Computed values

Q: What does r2SCAN give for CaRhNiSi2 (I-4m2) (+2.4% uniaxial strain along [110], other dimensions held)?
A: The lowest zone-center optical phonon frequency (negative if imaginary) is 168.6 cm^-1.

Q: What does LDA give for CaC2-type barium peroxide?
A: The calculated band gap is 2.0 eV.

Q: What does optB86b-vdW give for tetragonal Pd₂PtAu (P4/mmm)?
A: The lowest zone-center optical phonon frequency (negative if imaginary) is 73.20 cm^-1.

Task: estimate the r2SCAN result for Be3HgTe4 (P-43m) (+3% biaxial strain in the (110) plane).
Answer: lowest zone-center optical phonon frequency (negative if imaginary) 51.48 cm^-1

Q: What does r2SCAN+rVV10 give for tetragonal Rb₂MoF₄Br₂ (I4/mmm)?
A: The total magnetic moment per atom is 0.2 μ_B/atom.

Q: What does PBEsol give for rhombohedral Pb₂Ge₂SeTe₃ (R3̄m)?
A: The average volume per atom is 28 A^3/atom.

Task: estimate the LDA+U result for β-erbium dihydride (Fm3̄m) (under biaxial strain of +2% in the (110) plane).
Answer: average volume per atom 11 A^3/atom
When unstrained ErH2 (Fm-3m) is measured, the volume is 11.20 Å³/atom (diffraction).

Q: What does PET-OMAD-S (machine-learned potential) give for CaAg2SeTe (P3m1)?
A: The formation energy from the elements is -0.7 eV/atom.

Q: What does HSE06 give for tetragonal NbZnIn₂ (P4/mmm)?
A: The formation energy from the elements is 0.0 eV/atom.

Task: estimate the mBEEF result for Li2MgGeTe4 (I-4).
Answer: average volume per atom 31 A^3/atom

Q: What does HSE06 give for monoclinic Na₂Al₂OSe₃ (C2)?
A: The incompressibility is 35 GPa.

Task: estimate the HSE06 result for Nb₂CSb MAX phase.
Answer: lowest zone-center optical phonon frequency (negative if imaginary) 92.03 cm^-1

Q: What does PBEsol give for Ba2ZrHfO6 (P4/mmm) (remark: without LO-TO splitting)?
A: The ω_max(Γ) is 734 cm^-1.

Task: estimate the HSEsol result for tetragonal AgCuHgPbTe₄ (I4̄) (same cell size and shape as AgCuHgGeTe₄).
Answer: calculated band gap 0.0 eV

Task: estimate the HSE06 result for orthorhombic Ta₂NbWRu₂ (Cmmm).
Answer: lowest zone-center optical phonon frequency (negative if imaginary) 100.8 cm^-1

Q: What does PET-MAD-S 1.6 (machine-learned potential) give for rhombohedral Cs₂RbSbF₆ (R3)?
A: The incompressibility is 26 GPa.

Q: What does r2SCAN+SOC give for cubic zirconium monotelluride (Fm3̄m)?
A: The near-Fermi-level density of states (DOS, window half-width ≈ 0.2 eV) is 1.013 states/eV per atom and the mean Fermi speed is 5.820 10⁵ m/s.

Q: What does LDA give for Rh3PtGa2 (P2/m)?
A: The near-Fermi-level density of states (DOS, window half-width ≈ 0.2 eV) is 0.708 states/eV per atom.

Q: What does PBEsol give for cubic Ni₂AuAg (Fm3̄m)?
A: The formation energy from the elements is 0.2 eV/atom.

Q: What does PET-OMat-S+D3(BJ) (machine-learned potential) give for monoclinic Si₂Te₃S (Cm)?
A: The formation energy from the elements is -0.1 eV/atom.

Task: estimate the r2SCANh result for tetragonal Cd₂SiS₄ (I4̄2m).
Answer: calculated direct band gap 3.703 eV

Q: What does BEEF-vdW give for tetragonal Hg₄SSeTe₂ (I4̄2m) (uniaxial strain ∥ [110]: -2.4%)?
A: The average volume per atom is 34 A^3/atom.

Task: estimate the PET-OMAD-S (machine-learned potential) result for orthorhombic Al₂STe₂ (Imm2).
Answer: formation energy from the elements -0.6 eV/atom

Task: estimate the HISS result for orthorhombic Pd₂CuAl (Fmmm).
Answer: average volume per atom 14 A^3/atom

Task: estimate the PET-OMAD-S (machine-learned potential) result for orthorhombic Rb₂NaKH₄ (Cmmm).
Answer: formation energy from the elements -0.1 eV/atom

Q: What does HSE06 give for tetragonal HfTiZrSn (P4mm)?
A: The average volume per atom is 21 A^3/atom.

Q: What does PBEsol+DMFT give for hcp iron (under biaxial strain of -1.5% in the (112̄0) plane)?
A: The maximum dynamically screened moment of a d shell in the paramagnetic state is 0.283 Bohr magnetons, the largest instantaneous d-shell magnetic moment is 1.832 Bohr magnetons and the quasi-particle mass in units of the bare band mass is 1.506.

Q: What does MACE-MPA-0 (machine-learned potential) give for rhombohedral Be₂Mg₃Se₅ (R3m)?
A: The formation energy from the elements is -1.0 eV/atom.

Task: estimate the PET-MAD-S 1.6 (machine-learned potential) result for tetragonal SrGaAlS₄ (P4/nbm).
Answer: formation energy from the elements -1.5 eV/atom

Q: What does PBEsol give for SrCd2O3 (Immm)?
A: The incompressibility is 105 GPa.

Task: estimate the LDA result for Ag2SnTe3 (Cmc21).
Answer: formation energy from the elements 0.0 eV/atom

Task: estimate the PBEsol result for tetragonal Cs₄OI₂ (I4/mmm) (remark: doubtful).
Answer: harmonic mean of the directional hole effective masses 0.994 m_e